KRb2Ag3O6 (C2/m), C2/m order with 33% unlike pairs / r2SCAN / calculated band gap: 1.0 eV
BeCd3SeTe3 (Cm) / HSE06 / volume: 30 Å³ per atom
Cu$_{6}$Sn (R$\bar{3}$m) / GFN1-xTB (tight binding) (remark: without LO-TO splitting) / highest zone-center phonon: 196 cm⁻¹
copper dialuminide (I4/mmm) / MS-B86bl / volume: 14 Å³ per atom; vs experiment: CuAl2 (I4/mcm): volume 14.96 Å³/atom (diffraction)
Co4InSn2Sb (I4/mmm) / LDA (remark: without LO-TO splitting) / highest zone-center phonon: 245 cm⁻¹
ZrRuCo4 (F-43m), +2% biaxial strain in the (001) plane / LDA / calculated band gap: 0.0 eV
FeGe2SeTe2 (Immm) / PBEsol (remark: not the ground state) / calculated band gap: 0.0 eV
Cs$_{2}$ZnSnTeSe$_{3}$ (Cm) / PBEsol / calculated smallest direct gap: 1.490 eV
WTiCrC3 (P-6m2), P-6m2 order with 0% unlike pairs / HSE06 / calculated band gap: 0.0 eV
WC-type niobium mononitride (P$\bar{6}$m2), under 1.5 GPa / vdW-DF2 / volume: 12 Å³ per atom; vs experiment: NbN (P-6m2) at ambient pressure: volume 10.44 Å³/atom (diffraction)
ordered Sr$_{0.8}$Ca$_{0.2}$Te (R$\bar{3}$m) / PBEsol / formation energy: -1.7 eV per atom
Fe$_{13}$Ir$_{3}$ (P4/mmm) / SevenNet-l3i5 (machine-learned potential) / formation energy: 0.0 eV per atom